PET-OMat-S (machine-learned potential) gives HfTiGe4 in Amm2 a lowest optical phonon at the zone centre (negative if imaginary) of 86.32 cm⁻¹. PBEsol gives HfTiSi in Ima2 a lowest optical phonon at the zone centre (negative if imaginary) of 119.0 cm⁻¹, an electron-phonon coupling constant λ of 0.257 and an electrons' mean free path at 300 K of 7.904 nm. r2SCAN gives In₂AlN₃ in P3m1 a lowest optical phonon at the zone centre (negative if imaginary) of 71.96 cm⁻¹, a mean lattice thermal conductivity at 300 K of 56.14 W/(m K), a lattice thermal conductivity across the c axis at 300 K of 62.30 W/(m K), a lattice thermal conductivity along the c axis at 300 K of 43.83 W/(m K) and a mean lattice thermal conductivity at 300 K with a single isotope of each element of 56.56 W/(m K). PBEsol gives Ca₂Mn₂Ge₂C in C2/m a lowest optical phonon at the zone centre (negative if imaginary) of 123.0 cm⁻¹. PET-OMAD-S (machine-learned potential) gives CrB-type VB in Cmcm a lowest optical phonon at the zone centre (negative if imaginary) of 284.8 cm⁻¹. MACE-MPA-0 (machine-learned potential) gives Sn₂Si₇C in R3m ((0001) biaxial strain, ε = -0.75%) a lowest optical phonon at the zone centre (negative if imaginary) of 45.58 cm⁻¹. MACE-MPA-0 (machine-learned potential) gives Ti₄AlO₂S in P-6m2 (remark: doubtful: it relaxed to a cell whose proportions differ from the given one's by over 8%) a lowest optical phonon at the zone centre (negative if imaginary) of 103.1 cm⁻¹. HISS predicts that VRh in Cmmm ((100) biaxial strain, ε = +1.5%) has a lowest optical phonon at the zone centre (negative if imaginary) of 154.1 cm⁻¹. PBEsol predicts that Ni2B in I4/mcm (+2.4% uniaxial strain along [001], other dimensions held) has a lowest optical phonon at the zone centre (negative if imaginary) of 137.8 cm⁻¹. HSE06 predicts that PbGe₇ in P-4m2 has a lowest optical phonon at the zone centre (negative if imaginary) of 41.76 cm⁻¹. PET-OMat-S (machine-learned potential) gives w-boron nitride in P6₃mc ([11-20], [1-100] shear strain component = +0.75%) a lowest optical phonon at the zone centre (negative if imaginary) of 454.5 cm⁻¹. PBEsol gives Ag2HgBr2I2 in P1 (+1.5% biaxial strain in the (010) plane, other dimensions held) a lowest optical phonon at the zone centre (negative if imaginary) of 26.41 cm⁻¹. HISS predicts that CrIn₄ in Im-3m has a lowest optical phonon at the zone centre (negative if imaginary) of 39.36 cm⁻¹. PBEsol predicts that BaNi₃ in R-3m (-1% uniaxial strain parallel to [0001]) has a lowest optical phonon at the zone centre (negative if imaginary) of 48.80 cm⁻¹. PBEsol gives Co3PtN in Pm-3m a lowest optical phonon at the zone centre (negative if imaginary) of 110.7 cm⁻¹. PBEsol gives Mg₂CdZnS₄ in R3m a lowest optical phonon at the zone centre (negative if imaginary) of 68.79 cm⁻¹. r2SCAN predicts that cesium tetrafluoroaluminate in P4/mmm (keeping the RbAlF₄ lattice) has a lowest optical phonon at the zone centre (negative if imaginary) of 104.1 cm⁻¹. PET-MAD-S 1.6 (machine-learned potential) predicts that LaCu₂P₂ in P-3m1 has a lowest optical phonon at the zone centre (negative if imaginary) of 87.14 cm⁻¹. Stillinger-Weber (force field) predicts that ordered CdS₀.₇₅Te₀.₂₅ in R3m has a lowest optical phonon at the zone centre (negative if imaginary) of 49.63 cm⁻¹. HSE06 predicts that NbAu₂ in P6/mmm (4 GPa) has a lowest optical phonon at the zone centre (negative if imaginary) of 55.90 cm⁻¹. PBEsol gives Rb2TlInO4 in P2/m (+1% biaxial strain in the (010) plane) a lowest optical phonon at the zone centre (negative if imaginary) of 69.61 cm⁻¹, a mean electronic relative permittivity of 4.676 and a long-wavelength refractive index (mean over directions) of 2.163. r2SCAN predicts that ordered Sc₀.₇₅Al₀.₂₅N in C2/m has a lowest optical phonon at the zone centre (negative if imaginary) of 192.9 cm⁻¹, a mean lattice thermal conductivity at 300 K of 13.65 W/(m K) and a mean lattice thermal conductivity at 300 K with a single isotope of each element of 13.65 W/(m K). HSE06 gives MgBeGe2P4 in I-4 (-2% biaxial strain in the (110) plane) a lowest optical phonon at the zone centre (negative if imaginary) of 119.7 cm⁻¹. PBEsol gives CdHgBi₂As₂ in Pm a lowest optical phonon at the zone centre (negative if imaginary) of 37.09 cm⁻¹. r2SCAN+D3(BJ) predicts that 2H-tungsten disulfide ((0001) biaxial strain, ε = +1%) has a lowest optical phonon at the zone centre (negative if imaginary) of 25.60 cm⁻¹, a mean lattice thermal conductivity at 300 K of 127.5 W/(m K), a lattice thermal conductivity across the c axis at 300 K of 189.6 W/(m K), a lattice thermal conductivity along the c axis at 300 K of 3.471 W/(m K) and a mean lattice thermal conductivity at 300 K with a single isotope of each element of 178.2 W/(m K). In the lab, unstrained WS2 (P63/mmc) shows a thermal conductivity of 53 W/(m K) (bilayer), a thermal conductivity of 124 W/(m K) (in the basal plane, 295 K) and a thermal conductivity of 2.9 W/(m K) (along c, 295 K, frequency-domain thermoreflectance). r2SCAN gives AgCuZnSiSe₄ in I-4 ((100) biaxial strain, ε = -1%) a lowest optical phonon at the zone centre (negative if imaginary) of 46.03 cm⁻¹. PBEsol gives BaAgBiS₃ in P2₁/m a lowest optical phonon at the zone centre (negative if imaginary) of 37.47 cm⁻¹. rVV10 predicts that TiMoReS₆ in Cm (1.5 GPa) has a lowest optical phonon at the zone centre (negative if imaginary) of 110.6 cm⁻¹. vdW-DF gives BaNi₂P₂ in I4/mmm a lowest optical phonon at the zone centre (negative if imaginary) of 80.73 cm⁻¹. PBEsol gives V₂Ir₃Sn in P4/mmm a lowest optical phonon at the zone centre (negative if imaginary) of 47.68 cm⁻¹. PET-OMAD-S (machine-learned potential) gives Cu₂ZnGeTe₃S in Cm (+3.6% uniaxial strain parallel to [010]) a lowest optical phonon at the zone centre (negative if imaginary) of 55.80 cm⁻¹. LDA predicts that mercuric bromide in P3m1 has a lowest optical phonon at the zone centre (negative if imaginary) of 14.50 cm⁻¹.